With PET-OMat-S (machine-learned potential), we obtain for CoAg$_2$Cu in Pmm2 (biaxially strained by +1.5% in the (001) plane) a volume per atom of 15.0 Å3/atom.
With PET-MAD-S 1.6 (machine-learned potential), we obtain for Hf4CN3 in Cmmm (+3% uniaxial strain along [100]) a volume per atom of 12.0 Å3/atom.
Calculations on α-PbO2-type titanium(IV) oxide with r2SCAN meta-GGA yield a volume per atom of 10.2 Å3/atom. Experimentally, TiO2 (P42/mnm) has a volume of 10.41 Å³/atom (diffraction).
With DFT (PBE), we obtain for B2 ZrRu in Pm-3m (biaxially strained by +1.2% in the (001) plane) a volume per atom of 17.8 Å3/atom. In experiments on unstrained ZrRu (Pm-3m), the volume is 17.16 Å³/atom (diffraction).
Calculations on honeycomb sodium iridate (+1.5% uniaxial deformation along [100]) with DFT (PBE) yield a volume per atom of 11.8 Å3/atom.
Calculations on NbMoN$_2$ in P-3m1 (biaxially strained by -1.2% in the (10-10) plane) with DFT (PBE) yield a volume per atom of 10.3 Å3/atom.
Calculations on Ti$_2$WNiSi$_4$ in Pm (biaxially strained by -2% in the (100) plane) with DFT (PBEsol) yield a volume per atom of 13.5 Å3/atom.
With DFT (PBEsol), we obtain for TiCuAl in P3m1 a volume per atom of 14.4 Å3/atom.
With DFT (PBEsol), we obtain for Ga$_6$N$_5$P in Cm a volume per atom of 12.6 Å3/atom.
Calculations on Sc$_2$Al$_3$B$_3$N$_8$ in Pm with MACE-MPA-0 (machine-learned potential) yield a volume per atom of 9.5 Å3/atom.
Calculations on GeSiP2 in P3m1 (at 1 GPa) with rVV10 yield a volume per atom of 23.0 Å3/atom.
With DFT (PBEsol), we obtain for Ca$_3$MnO$_4$ in C2/m (biaxially strained by -0.5% in the (010) plane) a volume per atom of 12.7 Å3/atom.
With DFT-LDA, we obtain for BiSbSe$_3$ in R3m (-1.5% uniaxial deformation along [11-20]) a volume per atom of 26.3 Å3/atom.
With r2SCAN meta-GGA, we obtain for In$_3$GaAsSb$_3$ in Pmm2 a volume per atom of 32.0 Å3/atom.
Calculations on WHfS$_3$Te in P3m1 with r2SCAN+D3(BJ) yield a volume per atom of 21.8 Å3/atom.
With DFT (PBEsol), we obtain for Ge$_2$STe in Cm a volume per atom of 22.9 Å3/atom.